- Mg5SSeTe3 (R3m): LDA volume 29.3 Å³ per atom
- CaRuRhP2 (I-4m2): SevenNet-l3i5 (machine-learned potential) volume 16.2 Å³ per atom
- GaZnZrHf (I-4m2): r2SCAN volume 18.1 Å³ per atom
- GaLa2Te (P4/mmm): PBEsol volume 31.3 Å³ per atom
- IrLaAs (I41md): HSE06 volume 21.9 Å³ per atom
- AuCs2As (Cmcm): LDA (remark: doubtful: it relaxed to a cell whose proportions differ from the given one's by over 8%) volume 31.9 Å³ per atom
- MoPb3O6 (R-3): HSE06 volume 16.5 Å³ per atom
- Ga4AlSb5 (R3m): PBEsol volume 28.7 Å³ per atom
- Nb5TaC3 (Cm): PBEsol volume 13.7 Å³ per atom
- Na8Se3S (Pm-3m): PET-MAD-S 1.6+D3(BJ) (machine-learned potential) volume 24.4 Å³ per atom
- NaNbO3 (sodium niobate) (P4mm): vdW-DF-cx volume 12.5 Å³ per atom [lab value: NaNbO3 (Pbcm): volume = 11.88 Å³/atom (diffraction)]
- AlIn3ScN5 (R3m): HSE06 volume 14.2 Å³ per atom
- Hg3CdSe2Te2 (R3m): Stillinger-Weber (force field) volume 30.8 Å³ per atom
- SnB2TiS6 (R-3): HSE06 volume 20.3 Å³ per atom
- Ir2Ti3Ge3 (P-62m): PBEsol volume 15.5 Å³ per atom
- Sc2Ba2O5 (P4/mmm): SCAN+rVV10 volume 15.6 Å³ per atom
- CuAg2AsS4 (I-4): MACE-MPA-0 (machine-learned potential) volume 21.6 Å³ per atom
- Li2RbCsS2 (P4mm): vdW-DF-cx volume 24.6 Å³ per atom
- rock-salt SnTe (Fm-3m), -1.5% uniaxial strain along [001]: LDA volume 30.5 Å³ per atom [lab value: unstrained SnTe (Fm-3m): volume = 31.45 Å³/atom (diffraction)]
- Mg7S2Se3Te2 (R3m), biaxially strained by -1% in the (0001) plane: MACE-MPA-0 (machine-learned potential) volume 27.6 Å³ per atom
- W2Ti2Ge3Si5 (P4mm): r2SCAN volume 14.3 Å³ per atom
- SnAl3Pd2 (Pn-3m): PBEsol volume 18.2 Å³ per atom
- BiZnMgK3O6 (C2): PBEsol volume 13.6 Å³ per atom
- Zr2SiGeTeSe (Pmm2): PBEsol volume 19.7 Å³ per atom
- rock-salt calcium telluride, biaxially strained by -2.4% in the (001) plane: PET-OMat-S (machine-learned potential) volume 31.5 Å³ per atom [lab value: unstrained CaTe (Fm-3m): volume = 31.93 Å³/atom (diffraction)]
- WMoSc4N8 (F222): PBEsol volume 12.6 Å³ per atom
- Cu2SrSiSe2Te2 (C2): PET-MAD-S 1.6 (machine-learned potential) volume 25.9 Å³ per atom
- Mo2Ti3Si2C7 (R3m), biaxially strained by -2.25% in the (0001) plane: HSE06 volume 11.7 Å³ per atom
- Zr2HfCN2 (Imm2): r²SCAN+rVV10 volume 12.2 Å³ per atom
- Ir7Rh (Fm-3m): GFN1-xTB (tight binding) volume 15.1 Å³ per atom
- Pt2Pd6Zr (Immm): EAM (force field) volume 15.7 Å³ per atom
- Zr2N2Se (P63/mmc), at 4 gigapascals: PBEsol volume 14.6 Å³ per atom